According to PBE, the (100) surface plane of CuBiSeO (P4/nmm) (4.0 Å film) has a surface energy of 0.32 J/m2.

According to PBE, the (112̄0) surface plane of CuRh (P6̄m2) (4.0 Å film) has a surface energy of 1.88 J/m2.

At the MACE-MPA-0 (machine-learned potential) level, a neutral vacancy on the gallium sublattice (next to 4 P) in Ga₃P₂As (I4̄m2) (30-atom cell, from the pure elements) shows a formation energy of 2.85 eV.

According to HSE06@PBE, alpha-LiFeO2-type InLiO₂ has a calculated smallest direct gap of 4.056 eV.

At the r2SCAN level, a sheet of ordered Mo₀.₅W₀.₅Te₂ shows an electron affinity of 3.84 eV.

At the PBEsol level, CoScSi (Fmmm) shows a density of states within about 0.4 eV of the Fermi level of 0.763 states/eV per atom.

According to PBEsol, γ''-NbNi₃ (remark: doubtful: it includes the strain energy of another functional's geometry) has a formation energy of -0.29 eV/atom. When NbNi3 (Pmmn) is measured, the formation enthalpy is -130 kJ/mol (give or take 0.049, by calorimetry).

At the PBE level, the (11-20) surface of CdZn (P-6m2) (5.8 Å film) shows a work function of 3.75 eV.

At the PET-MAD-S 1.6 (machine-learned potential) level, GaAl3PSb3 (Amm2) shows a shear modulus (Hill average) of 30.63 GPa and a Young's modulus (Hill average) of 77.85 GPa.

According to PBEsol, the (100) surface of GaAl2P3 (I-4m2) (5.8 Å film) has a mean distance to the nearest neighbour of 2.340 Å, a distance between the film's outermost nuclei of 4.281 Å and a shortest distance between two atoms of 2.321 Å.

At the PBE level, the (010) surface plane of RuCoNa₂O₄ (C2/m) (7.6 Å film) shows a work function of 3.39 eV.

At the r2SCAN+rVV10 level, ordered Si₀.₅Ge₀.₅PBr (C2) shows a calculated band gap of 0.90 eV.